We ran DFT-r2SCAN on Zr2MoC3 (space group P6_3/mmc) and found that its cell volume per atom is 12.2 Å^3/atom.
We ran r²SCAN+U on CuZn2As2O6 (space group Pbam) and found that its cell volume per atom is 15.6 Å^3/atom.
When CeSbNTe2 (space group R-3m) is calculated with DFT-r2SCAN, the cell volume per atom is 27.1 Å^3/atom.
When K2Rh2Zn4As5 (space group I4/mmm) is calculated with DFT-r2SCAN, the cell volume per atom is 21.5 Å^3/atom.
We ran DFT-PBEsol on Ti4SiC3 MAX phase and found that its cell volume per atom is 11.3 Å^3/atom.
We ran DFT-r2SCAN on Zn4Ga3B3O13 (space group P-43n) and found that its cell volume per atom is 11.0 Å^3/atom.
We ran optB86b-vdW on vulcanite CuTe (space group Pmmn) and found that its cell volume per atom is 22.6 Å^3/atom. In experiments on it, the volume is 21.37 Å³/atom (diffraction).
We ran r²SCAN+rVV10 on Li2Ag4PbBr8 (space group P-3m1) and found that its cell volume per atom is 24.7 Å^3/atom.
We ran DFT-r2SCAN on Sr2AlTa3O11 (space group R-3c) and found that its cell volume per atom is 11.8 Å^3/atom.
We ran DFT-HSE06 on NaLaZr2N4 (space group R-3m) and found that its cell volume per atom is 14.1 Å^3/atom.
We ran r²SCAN+U on MnTi2O5 (space group Cc) and found that its cell volume per atom is 10.9 Å^3/atom.
We ran r²SCAN+U on PbCu2Ge2O7 (space group Cmcm) and found that its cell volume per atom is 14.6 Å^3/atom.
We ran r²SCAN+rVV10 on Cu2ZnSiTe4 (space group I-4) and found that its cell volume per atom is 26.2 Å^3/atom.
When Li2Ti3Pt2CuAl3 (space group Imm2) is calculated with B3LYP, the cell volume per atom is 15.2 Å^3/atom.
When LiPdH2 (space group R-3m) is calculated with DFT-r2SCAN, the cell volume per atom is 8.4 Å^3/atom.
When CoMn5N4 (space group P4/mmm) is calculated with DFT-r2SCAN, the cell volume per atom is 10.3 Å^3/atom.